DFT results

orthorhombic Sr2MnO3 (space group Immm), under uniaxial strain of -1% in the [010] direction by HSE06 (remark: doubtful: the k-mesh, or the interpolation on it, may be too coarse) => maximum local spin moment 3.447 μ_B
tetragonal Rb2MnCl4Br2 (space group I4/mmm) by HSE06 => maximum local spin moment 3.333 μ_B
cubic MnSnF6 (space group Fm-3m) by DD-r2SCANH (remark: not the ground state) => maximum local spin moment 4.537 μ_B
monoclinic CuCl3 (space group C2/m), under uniaxial strain of -1.2% in the [001] direction by HSE06+D3(BJ) => maximum local spin moment 0.776 μ_B
hexagonal plutonium trichloride (PuCl3) (space group P63/m) by BLYP+U => maximum local spin moment 5.120 μ_B
rhombohedral KGdTe2 (space group R-3m), +1.6% [0001] uniaxial strain, lateral dimensions fixed by PBEsol => maximum local spin moment 6.955 μ_B, ΔE vs. the undeformed cell 1.218 meV/atom, uniaxial normal stress (compression negative) 0.693 GPa
FeC2N2S2 (space group P-1) by LDA => maximum local spin moment 3.058 μ_B; vs expt.: FeC2N2S2 (C2/m): ordered moment 4.95 μB (for Fe, 10 K, neutron powder diffraction)
rhombohedral LiFeZr2O6 (space group R3) by r2SCAN+rVV10 => maximum local spin moment 4.058 μ_B
rhombohedral GdScO2 (space group R-3m), at the lattice parameters of LuScO2 by r2SCAN => maximum local spin moment 6.833 μ_B
monoclinic MnCdCl2 (space group C2/m) by PBEsol+SOC => maximum local spin moment 4.279 μ_B, maximum absolute m_orb over all atomic sites 0.008 μ_B
NiZrO3 (space group R-3), +1% biaxial strain in the (10-10) plane by r2SCAN+rVV10 => maximum local spin moment 1.687 μ_B, ΔE vs. the undeformed cell 1.669 meV/atom, average of the two in-plane principal stresses (tension taken as positive) 2.376 GPa
rhombohedral Na2InRhCl6 (space group R3) by mBEEF => maximum local spin moment 1.732 μ_B
orthorhombic CdVO3 (space group Cmcm) by LDA => maximum local spin moment 0.913 μ_B
Cs2VI3F (space group Immm) by HSE06 => maximum local spin moment 2.482 μ_B
EuSnSeTe (space group R-3m) by HSE06 => maximum local spin moment 6.938 μ_B
monoclinic MnSbO2I (space group P21/m) by r2SCAN0 (remark: not the ground state) => maximum local spin moment 4.570 μ_B